Computed values

Task: estimate the GFN1-xTB (tight binding) result for rhombohedral NiCo3Si8 (space group R-3m) (-1% [1-100] uniaxial strain).
Answer: volume 13.9 Å³/atom

Task: estimate the r2SCAN result for monoclinic ordered InP0.6As0.4 (space group Cm).
Answer: volume 26.8 Å³/atom

Task: estimate the AM05 result for rock-salt tin monosulfide.
Answer: volume 24.3 Å³/atom
When it is measured, the volume is 24.39 Å³/atom (diffraction).

Q: What does PET-OMat-S (machine-learned potential) give for LuLaIr6B4 (space group P6/mmm) (+1.5% uniaxial strain along [0001])?
A: The volume is 13.8 Å³/atom.

Q: What does vdW-DF-C09 give for trigonal SnCuAg2 (space group P3m1) (external pressure of 10 GPa)?
A: The volume is 16.3 Å³/atom.

Q: What does PBEsol give for tetragonal HgHf2 (space group I4/mmm)?
A: The volume is 20.9 Å³/atom.

Task: estimate the Tersoff (force field) result for wurtzite BeO (space group P63mc) (-1% biaxial strain in the (0001) plane).
Answer: volume 7.3 Å³/atom
Experiment gives unstrained BeO (P63mc) a volume of 6.90 Å³/atom (diffraction).

Q: What does CHGNet 0.3.0 (machine-learned potential) give for tetragonal PdCo4Fe5 (space group P4/mmm) (+1% (001) biaxial strain)?
A: The volume is 11.9 Å³/atom.

Task: estimate the PBE+D3(BJ) result for tetragonal ordered FeSe0.25Te0.75 (space group P4mm) (-3% [100] uniaxial strain).
Answer: volume 19.5 Å³/atom

Task: estimate the r2SCAN result for L12 Ni3Mn (space group Pm-3m).
Answer: volume 11.2 Å³/atom
In experiments on it, the volume is 11.60 Å³/atom (diffraction).

Task: estimate the PBE result for tetragonal TaHfC2 (space group P4/mmm).
Answer: volume 11.9 Å³/atom

Q: What does GFN1-xTB (tight binding) give for InGaN2 (space group P3m1)?
A: The volume is 14.9 Å³/atom.

Q: What does r2SCAN give for Pb2ZrHfO6 (space group Pmm2)?
A: The volume is 14.4 Å³/atom.

Q: What does PBEsol give for trigonal GeSiCSn (space group P3m1)?
A: The volume is 19.1 Å³/atom.

Q: What does PBEsol give for trigonal MoZrC (space group P31m)?
A: The volume is 14.0 Å³/atom.

Q: What does r2SCAN give for cubic Laves phase Pd2Ca?
A: The volume is 18.9 Å³/atom.